First-principles data

With r2SCAN, we obtain for cubic ordered In₀.₈₇₅Al₀.₁₂₅Sb in F-43m an electron-phonon coupling λ with 0.1 holes per atom in r2SCAN of 0.32, a logarithmic mean energy of the phonons that couple with 0.1 holes per atom in r2SCAN of 8.8 meV, a superconducting temperature by anisotropic theory with 0.1 holes per atom in r2SCAN of 0.0 K and a superconducting temperature with 0.1 holes per atom in r2SCAN of 0.0 K.

Calculations on a (101) slab of tetragonal PrZnSbO in P4/nmm with r2SCAN+rVV10 yield a surface energy of 0.93 J/m².

Calculations on the (011) surface of Na5AsSe4Br2 in Amm2 with r2SCAN+rVV10 yield a surface energy of 0.31 J/m².

With HSEsol, we obtain for monoclinic In₂ZrSe₃ in P2₁/m a calculated band gap of 0.33 eV.

Calculations on hexagonal Zr₆CoAs₂ in P-62m with r2SCAN with the coupling to phonons yield a Sommerfeld coefficient γ in r2SCAN, with any correction for spin-orbit coupling of 23.43 mJ/(mol K²).

With r2SCAN, with independent particles, we obtain for rhombohedral Sc₈HfN₆ in R-3 a film's extinction coefficient k at 365 nm of 0.88 and a film's refractive index n at 365 nm of 1.75.

With DD-r2SCANH with spin-orbit coupling, we obtain for SrCa2WN4 in Pbca a calculated band gap of 4.33 eV.

With G0W0 with spin-orbit coupling, we obtain for mullite-type Bi₂Al₄O₉ a calculated band gap of 4.69 eV.

Calculations on Bi12GeO20 in I23 with r2SCAN yield a largest longitudinal piezoelectric stress coefficient of 1.25 C/m², a largest longitudinal piezoelectric strain coefficient of 24.7 pC/N, a largest longitudinal piezoelectric voltage coefficient of 65.4 mV m/N, a largest piezoelectric shear coefficient of 42.8 pC/N, a hydrostatic piezoelectric coefficient of 0.0 pC/N and a largest coupling of a longitudinal thickness vibration of 4.7 %.

Calculations on chalcopyrite CdSiAs2 in I-42d with r2SCAN yield an energy of formation of -0.20 eV per atom. As measured, it has a formation enthalpy of -74.5 kJ/mol.

Calculations on trigonal InGeS₃ in P-31m with a fit to the RPA's screening (on r2SCAN's bands) yield an inverse range of the screening of 1.26 Å⁻¹.

With r2SCAN, we obtain for the (001) surface of DyHg6 in P4/mmm a surface energy of 0.52 J/m².

Calculations on Cu2ZnSiSe4 in Pmn21 with r2SCAN+rVV10 with independent particles and HSE06's gap, where absorption reaches 1 per μm yield a photon energy at which absorption reaches 1 per μm of 1.96 eV.

With HSE06, we obtain for rhombohedral Bi₃AsS₃ in R3m a calculated band gap of 1.67 eV.

With HSE06, we obtain for cubic SrGeO₃ in Pm-3m a lattice thermal conductivity along a at 300 K by the Boltzmann equation in HSE06 of 8.69 W/(m K), a lattice thermal conductivity along b at 300 K by the Boltzmann equation in HSE06 of 8.69 W/(m K), a lattice thermal conductivity along c at 300 K by the Boltzmann equation in HSE06 of 8.69 W/(m K), a free path beyond which half of the heat is carried at 300 K by the Boltzmann equation in HSE06 of 5.1 nm, a mean lattice thermal conductivity with one isotope of each element at 300 K by the Boltzmann equation in HSE06 of 8.76 W/(m K) and a share of the heat-carrying phonons' scattering that is by four-phonon collisions at 300 K by the Boltzmann equation in HSE06 of 11.9 %.

Calculations on a (0001) slab of hexagonal ScAl₂B₆ in P6/mmm with r2SCAN yield a work function of 4.23 eV.

With linear response in r2SCAN, we obtain for orthorhombic Y₃HgS in Pnma an electron-phonon coupling λ of 0.29.

Calculations on TiGe2O6 in P42/mnm with r2SCAN+U yield an energy of formation of -2.35 eV per atom.

Calculations on a (331) slab of L21 Co₂MnGe with r2SCAN yield a work function of 4.28 eV.

Calculations on orthorhombic SiAs₂ with phonons at Γ and the response to a field (r2SCAN+rVV10) yield a static permittivity, as AMSET was given it of 11.0 and a polar phonon's effective energy of 35 meV.

Calculations on monoclinic NbCo₂B in P2₁/c (wavelength: 920, thickness: 10) with PBEsol, for the best-conducting or the mean polarisation (remark: above a zero of ε1 at 0.59 eV that is too damped to count) yield an energy of the lowest plasmon for the best-conducting or the mean polarisation of 21.40 eV.

With G₀W₀@r2SCAN, before the exciton, we obtain for trigonal SrMg₂As₂ in P-3m1 a calculated band gap by G0W0, before the exciton of 2.43 eV.

With HSEsol, we obtain for rhombohedral ordered Mg₀.₅Hg₀.₅Te in R3m a calculated least direct gap of 0.98 eV, a calculated band gap with spin-orbit coupling of 0.69 eV, a density of 5.95 g/cm³ and an energy above competing phases of 9 meV/atom.

With r2SCAN with independent particles and HSE06's gap, we obtain for smirnite (Bi₂O₂(TeO₃)) (gap: HSE06, wavelength: 589, thickness: 500) a spread of the onset of absorption between polarisations of 0.70 eV, an absorption coefficient at 589 nm of 0.00 per μm, a limiting solar efficiency of a film 500 nm thick of 0.8 %, an electronic permittivity by independent particles of 4.87 and a Abbe number of 19.9.

Calculations on monoclinic SrAl₂O₄ with HSE06 yield a calculated least direct gap of 6.09 eV. When it is measured, the optical gap is 6.5 eV (onset of fundamental absorption in VUV spectra).

Calculations on orthorhombic NaH₂AsO₄·H₂O in P2₁2₁2₁ with HSE06 yield a calculated band gap of 6.13 eV.

Calculations on cobalt ludwigite (Co₃O₂(BO₃)) with HSE06 yield a net moment of 0.33 μB per atom.

Calculations on orthorhombic Ti₃GeO₈ in C222 with r2SCAN+U+rVV10 yield a volume of 11.2 Å³ per atom.

Calculations on Ca3TeO6 in P21/c with HSE06 yield an energy of formation of -2.43 eV per atom.

With r2SCANh, we obtain for Ta3O7F in Cmmm a calculated least direct gap of 3.25 eV, a calculated band gap with spin-orbit coupling of 2.75 eV, a density of 7.22 g/cm³ and an energy above competing phases of 73 meV/atom.

With a learned potential, harmonic, on a structure that the potential relaxed and DFT didn't, we obtain for orthorhombic TaAlGe in Fdd2 a lowest optical phonon at Γ (negative if imaginary) by a learned potential of 91 cm⁻¹, a highest phonon at Γ without the LO shift by a learned potential of 373 cm⁻¹, a lowest phonon among the waves that double the cell (negative if imaginary) by a learned potential of 66 cm⁻¹, a most imaginary phonon (negative, or 0 if there is none) by a learned potential of 0 cm⁻¹, a top of the phonon spectrum by a learned potential of 373 cm⁻¹ and a mean phonon frequency by a learned potential of 200 cm⁻¹.

Calculations on AgCd2GaS4 in Pmn21 (wavelength: 513, thickness: 500, diameter: 20, bias: 1.2, gap: HSE06, bands: semilocal) with a photodiode's simulation (drift-diffusion, with HSE06's gap and AMSET on r2SCAN's bands) yield a photodiode bandwidth of 14.84 GHz, a quantum efficiency at 513 nm of 76 %, a bandwidth-efficiency product of 11.27 GHz and a saturation current density of 3883.1 A/cm².